ordered InGa0.5Al0.5Se3 [P-6m2] / r²SCAN (remark: doubtful: it includes the strain energy of another functional's geometry) / energy of formation: -0.61 eV per atom
ordered Ba0.5Sr0.5TiO3 [Pmm2], under uniaxial strain of +0.75% in the [100] direction / PBEsol / longest distance from Ba to its first shell of neighbours: 2.872 Å / mean transverse strain: -0.241 %
zirconium(IV) molybdate [P-3m1], under biaxial strain of +0.75% in the (0001) plane / PBE+D3(BJ) / lattice constant a: 5.968 Å / density: 3.901 g/cm³ / mean distance to the nearest neighbour: 1.793 Å / shortest distance from Zr to its first shell of neighbours: 2.088 Å / longest distance from Zr to its first shell of neighbours: 2.088 Å [lab value: unstrained ZrMo2O8 (monoclinic, C2/c): density 4.771 g/cm³ (powder, X-ray density, X-ray diffraction)]
ordered Sn0.25Si0.75 [P-3m1], (10-10) biaxial strain, ε∥ = -1.5%, ε⊥ = 0 / GFN1-xTB (tight binding) / lowest optical phonon at the zone centre (negative if imaginary): -26.01 cm⁻¹
WCu5 [P6322], +5.4% shear strain between [1-100] and [11-20] / EAM (force field) / energy relative to the unstrained cell: -18.57 meV/atom / shear stress: -1.668 GPa
ordered Mg0.375Zn0.625S0.125Se0.875 [Pm], under biaxial strain of -1.5% in the (010) plane / PET-OMat-S (machine-learned potential) / volume: 23.9 Å³ per atom
SnCdO2 [P4mm], under 4 GPa pressure / optB88-vdW / calculated band gap: 0.42 eV
TiGe2O6 [C2], under biaxial strain of -3% in the (010) plane / r²SCAN (remark: doubtful) / hole mass (harmonic mean over directions): 4.203 m_e
ordered PtGe0.5Si0.5 [P21/m], under biaxial strain of +3% in the (010) plane / PBEsol / longest distance from Si to its first shell of neighbours: 2.957 Å / strain normal to the (010) plane: -3.671 %
elemental silicon-III, under 3 GPa pressure / WC / volume: 17.5 Å³ per atom [lab value: Si (Ia-3) at ambient pressure: volume 18.26 Å³/atom (diffraction)]
Ge2N2O [Cc], +1% strain along [010], no Poisson relaxation / optB86b-vdW / hole mass (harmonic mean over directions): 1.868 m_e
CuMgSe2 [R3m] / PBEsol / density of states within about 0.2 eV of the Fermi level: 0.590 states/eV per atom / mean Fermi velocity: 3.589 10⁵ m/s